{"formula": "Rh", "observed": "volume = 13.75 Å³/atom (diffraction)", "xc": "MACE-MPA-0 (machine-learned potential)", "cell volume per atom [Å^3/atom]": 14.1}
{"formula": "Li2SrTaNbO7", "sg": "I4mm, tetragonal", "case": "1 + 1 superlattice", "xc": "DFT (LDA)", "ΔEf [eV per atom]": -3.06}
{"formula": "BiSbSe2Te", "case": "sheet, two layers, turned 180°, Se over Te", "xc": "PBE+D3(BJ)", "computed smallest direct gap [eV]": 0.666}
{"formula": "PdPtBiSn", "sg": "P3m1, trigonal", "case": "3 + 3 superlattice", "xc": "PET-OMAD-S (machine-learned potential)", "ΔEf [eV per atom]": -0.41}